Cs2GeCl3Br (space group I4mm, No. 107)
functional: EV93
orientationally averaged effective hole mass (harmonic average): 0.259 m₀

Mg2CdAs2O8 (space group P-1, No. 2)
functional: DFT-r2SCAN
CBM effective mass: 0.40 m₀

C5H10N10O2 (space group P-1, No. 2), under 0.5 GPa pressure
functional: HSE06+D3
average volume per atom: 10.0 Å3/atom
experiment: C5H10N10O2 (P-1) at ambient pressure: volume = 10.41 Å³/atom (100 K, diffraction)

ordered RbZn0.5Hg0.5F3 (space group Fm-3m, No. 225)
functional: DFT (LDA)
ν_VRH: 0.365
longitudinal wave speed cL in a polycrystal: 4.364 km/s
S-wave velocity of the polycrystalline material: 2.014 km/s
θD from elastic constants: 272.4 K

Ba3GaO (space group Pm-3m)
functional: DFT-PBEsol
formation energy from the elements: -1.21 eV/atom

Zr4CrC2N3 (space group I4mm, No. 107)
functional: DFT-r2SCAN
remark: not the ground state
density of states N(E) averaged over approximately EF ± 0.2 eV: 0.274 states/eV per atom
spin polarization P close to the Fermi level: 16.45 %
maximum local spin moment: 2.475 μB

Ru3Ir2Ni2 (space group R-3m, No. 166), -1% biaxial strain parallel to (10-10)
functional: DFT-HSE06
density of states N(E) averaged over approximately EF ± 0.2 eV: 0.817 states/eV per atom

MgPb4S3Se2 (space group I4/mmm)
functional: PET-OMAD-S (machine-learned potential)
Hill shear modulus: 26.54 GPa
E_VRH: 66.91 GPa
C11: 82.93 GPa
C12: 51.94 GPa
C13: 8.61 GPa
C33: 115.6 GPa

W2V2S5Te3 (space group Pm), -2.25% biaxial strain in the (100) plane
functional: rev-vdW-DF2
density of states N(E) averaged over approximately EF ± 0.4 eV: 0.576 states/eV per atom
energy relative to the unstrained structure: 7.291 meV per atom
average in-plane normal stress (+ tensile, − compressive): -2.542 GPa

NaBaAgGeS4 (space group I-4, No. 82), in the unit cell of NaBaAgSnS4
functional: SCAN+rVV10
CBM effective mass: 0.31 m₀

ordered AlP0.2As0.6Sb0.2 (space group Imm2, No. 44), ordered Imm2 structure with 40% unlike-atom pairs
functional: DFT-r2SCAN
average volume per atom: 23.6 Å3/atom

Sn6H16O4P2 (space group P-1, No. 2), +0.75% biaxial strain parallel to (100)
functional: HSE06+D3
lattice parameter a: 5.675 Å
cell length b: 7.585 Å
c lattice constant: 11.50 Å
D_calc: 3.079 g/cm^3
average nearest-neighbor distance: 1.557 Å
shortest Sn–X distance (X in the first shell): 1.697 Å